Simulation summary

Bi2MgTe4 (R-3m) was studied in r²SCAN, where its volume equals 34 Å³/atom.

Within r²SCAN+rVV10, Mg3Nb2O8 (Cmce) is found to have a volume of 12 Å³/atom.

Dy3Rh7Si4 (C2/m) was studied in r²SCAN, where its volume equals 16 Å³/atom.

Within r²SCAN, Sc2CuS (Cmcm) is found to have a volume of 18 Å³/atom.

Within r²SCAN, La3Bi2Se (Immm) is found to have a volume of 34 Å³/atom.

Within r²SCAN, LaCd6 (I4/mmm) (spin-restricted) is found to have a volume of 23 Å³/atom.

Within r²SCAN, MnCo3Ge2 (P-3m1) (spin-restricted) is found to have a volume of 11 Å³/atom.

Ba2YFeO5 (P2_1/c) was studied in r²SCAN+U, where its volume equals 17 Å³/atom.

In5Bi2Te (I4/mcm) (spin-restricted) was studied in r²SCAN+rVV10, where its volume equals 28 Å³/atom.

FePd7 (I4/mmm) was studied in r²SCAN, where its volume equals 15 Å³/atom.

Within r²SCAN, MnFe4Ge3 (Pm) is found to have a volume of 13 Å³/atom.

MnB4 (Pnnm) was studied in r²SCAN, where its volume equals 7 Å³/atom. In the lab, MnB4 (C2/m) shows a volume of 7.33 Å³/atom (diffraction).

Within r²SCAN, Na6MnCl8 (Fm-3m) is found to have a volume of 23 Å³/atom. In the lab, it shows a volume of 23.59 Å³/atom (diffraction).

ordered Hf1.5Ti0.5N (C2/m) was studied in r²SCAN, where its volume equals 15 Å³/atom.

Within r²SCANh, InAl2P3 (Cc) is found to have a volume of 22 Å³/atom.

Zr5AgPb3 (P6_3/mcm) was studied in r²SCAN, where its volume equals 22 Å³/atom.

Ir5Pt (P4/mmm) was studied in r²SCAN, where its volume equals 14 Å³/atom.

LiTlCdSe3 (Cm) was studied in r²SCAN+rVV10, where its volume equals 27 Å³/atom.

RaCa2Y6O12 (P-6) was studied in r²SCAN, where its volume equals 15 Å³/atom.

TiTe3 (P2_1/m) was studied in r²SCAN+rVV10, where its volume equals 27 Å³/atom.

Within r²SCAN+rVV10, γ-In2Se3 (P6_1) is found to have a volume of 29 Å³/atom. In experiments on it, the volume is 28.22 Å³/atom (diffraction).

PrAsO4 (I4_1/a) was studied in r²SCAN, where its volume equals 13 Å³/atom.

Within r²SCAN+rVV10, Y4AuTe3 (Pm-3m) is found to have a volume of 28 Å³/atom.

Ir5Sn7 (P-4n2) was studied in r²SCAN, where its volume equals 20 Å³/atom.